Calculations on BN in F-43m with GW (G0W0@PBE) yield a computed band gap E_g of 6.0 eV. Experiment gives it a band gap of 6.2 eV (zincblende, 298 K). Calculations on anatase TiO₂ in I4₁/amd, tetragonal (+2.4% uniaxial deformation along [001]) with PET-MAD-S 1.6 (machine-learned potential) yield an E_strain of 2.172 meV/atom and a stress along the uniaxial loading direction (positive for tension) of 2.578 GPa. With optB86b-vdW, we obtain for zinc-blende CuBr (+2% strain along the [111] axis, no transverse cell relaxation) an E_strain of 1.880 meV/atom and a stress along the uniaxial loading direction (positive for tension) of 1.349 GPa. Calculations on NaCl-type LiBr (+5.4% shear, axes [001] and [110]) with r²SCAN (remark: without LO-TO splitting) yield a highest-frequency Γ mode without LO–TO splitting of 160 1/cm. Experiment gives LiBr (Fm-3m) a highest zone-centre phonon of 170 cm⁻¹ (film, far-infrared transmission). Calculations on tetragonal Ba₂TiRuO₆ in P4/mmm, tetragonal with PBE yield an average DOS within approximately ±0.2 eV of the Fermi level of 0.370 states/eV per atom, a spin polarization near E_F of 10.02 % and a maximum site-projected spin moment of 0.275 μ_B. Calculations on rock-salt HfC in Fm-3m (-2.4% biaxial strain in the (001) plane) with LDA yield an average DOS within approximately ±0.2 eV of the Fermi level of 0.146 states/eV per atom. With PET-OMat-S (machine-learned potential), we obtain for trigonal TiCoNiSi₆ in P3m1, trigonal (remark: without LO-TO splitting) a highest-frequency Γ mode without LO–TO splitting of 394 1/cm. Calculations on WC-type NbN in P-6m2, hexagonal (+1% uniaxial deformation along [0001]) with WC yield an average DOS within approximately ±0.2 eV of the Fermi level of 0.111 states/eV per atom, an E_strain of 2.454 meV/atom and a stress along the uniaxial loading direction (positive for tension) of 7.478 GPa. With PBE, we obtain for cubic TiN in Fm-3m, cubic (cell parameters taken from TiC) an average DOS within approximately ±0.2 eV of the Fermi level of 0.466 states/eV per atom and an avg. Fermi velocity v_F of 6.537 10⁵ m/s. With PBE+U, we obtain for rhombohedral Eu₃Pt₇B₂ in R-3m, rhombohedral a mean atomic volume of 18 Å³/atom. Experimentally, Eu3Pt7B2 (R-3m) has a volume of 16.95 Å³/atom (293 K, diffraction). With PBE, we obtain for cubic LiCdF₃ in Pm-3m, cubic a heat of formation of -2.3 eV atom⁻¹. Calculations on an atomically thin sheet of ZrPtS₂Se₂ (+3% in-plane uniaxial strain perpendicular to the shortest lattice vector) with HSE06@PBE (remark: doubtful) yield a valence band maximum below the vacuum level of 5.9 eV. Calculations on tetragonal InRuSn₄ in I4/mcm, tetragonal with PBEsol yield an elastic stiffness constant C33 of 131.7 GPa and an elastic stiffness constant C44 of 11.89 GPa. Calculations on tetragonal Sr₂ZrTiO₆ in I4/m, tetragonal with rigid-ion Morse (force field) yield a mean atomic volume of 13 Å³/atom. With HSE06, we obtain for geikielite (MgTiO₃) in R-3, rhombohedral a computed smallest valence-to-conduction band gap at the same k-point of 5.171 eV. As measured, it has a band gap of 3.7 eV (geikielite). Calculations on tetragonal Fe₂CoNi in P4/mmm, tetragonal (-0.5% uniaxial deformation along [001]) with EAM (force field) (remark: doubtful: it relaxed to a cell whose proportions differ from the given one's by over 8%) yield a mean atomic volume of 11 Å³/atom. With WC, we obtain for an atomically thin sheet of ordered ZrS₀.₂₅Se₁.₇₅ (biaxial strain ε_∥ = +3%) a valence band maximum below the vacuum level of 5.9 eV. Calculations on orthorhombic TlTaS₃ in Pnma, orthorhombic (+2.25% uniaxial deformation along [100]) with PET-OMat-S (machine-learned potential) yield a mean atomic volume of 25 Å³/atom. In experiments on unstrained TlTaS3 (Pnma), the volume is 22.97 Å³/atom (diffraction). Calculations on Ba2TiNbO6 in P4/mmm with r²SCAN yield a heat of formation of -3.3 eV atom⁻¹. Calculations on rhombohedral MgGePBi in R3m, rhombohedral (+1.6% uniaxial deformation along [1-100]) with PBE+D3(BJ) (remark: doubtful) yield an average DOS within approximately ±0.2 eV of the Fermi level of 0.383 states/eV per atom. Calculations on hexagonal Co₂NiCu in P-6m2, hexagonal with PBEsol yield an average DOS within approximately ±0.2 eV of the Fermi level of 0.948 states/eV per atom, an avg. Fermi velocity v_F of 3.109 10⁵ m/s, a spin polarization near E_F of -64.68 % and a maximum site-projected spin moment of 1.715 μ_B. With PBE+D3(BJ), we obtain for tetragonal SnZnO₂ in P4mm, tetragonal a reciprocal of the direction-averaged inverse hole effective mass of 1.192 m_0, an elastic stiffness constant C11 of 90.74 GPa, an elastic stiffness constant C12 of 83.94 GPa, an elastic stiffness constant C13 of 9.59 GPa and an elastic stiffness constant C33 of 20.30 GPa. With PBE, we obtain for AgAlSeS in I212121 a heat of formation of -0.7 eV atom⁻¹. Calculations on orthorhombic ordered Mg₀.₇₅Zn₀.₂₅O in Cmmm, orthorhombic with WC (remark: doubtful: it includes the strain energy of another functional's geometry) yield a relative energy E_rel (reference: R-3m structure) of -3.02 meV/atom. Calculations on rhombohedral Pb₃CdSSe₃ in R3m, rhombohedral ((0001) biaxial strain, ε = -2%) with PBEsol (remark: doubtful: the gap is so narrow that the bands may be inverted) yield a reciprocal of the direction-averaged inverse hole effective mass of 0.212 m_0. Calculations on monoclinic Ga₃Al₄PAs₆ in Cm, monoclinic with PET-MAD-S 1.6 (machine-learned potential) yield a VRH shear modulus G of 40.97 GPa and a Young's modulus (Voigt–Reuss–Hill average) of 102.4 GPa. With SevenNet-l3i5 (machine-learned potential), we obtain for cubic Ba₂CoMoO₆ in Fm-3m, cubic (under 5 GPa pressure) a mean atomic volume of 13 Å³/atom. In the lab, Ba2CoMoO6 (Fm-3m) at ambient pressure shows a volume of 13.22 Å³/atom (diffraction). Calculations on RbZn4As3 in P4/mmm (+1.5% biaxial strain in the (001) plane, other dimensions held) with revPBE+D3(BJ) yield a computed band gap E_g of 0.0 eV. Experimentally, unstrained RbZn4As3 (P4/mmm) has a band gap of 0.58 eV (polycrystal, Arrhenius fit of intrinsic resistivity above 595 K). With rVV10, we obtain for orthorhombic WRe₃O₁₂ in Pmm2, orthorhombic a mean atomic volume of 13 Å³/atom. With HSE06, we obtain for Sr2CeSnO6 in P4/mmm (at 9 GPa) a computed smallest valence-to-conduction band gap at the same k-point of 4.731 eV. Calculations on trigonal ordered Ga₀.₅Al₀.₅N in P3m1, trigonal ((0001) biaxial strain, ε = -0.5%) with PW91 yield a computed smallest valence-to-conduction band gap at the same k-point of 2.909 eV. Calculations on trigonal Hf₃Zr₂S₅Te₅ in P3m1, trigonal ((0001) biaxial strain, ε = +0.5%) with r²SCAN+D3(BJ) yield an E_strain of 0.388 meV/atom and an average in-plane stress (tensile positive) of 0.522 GPa.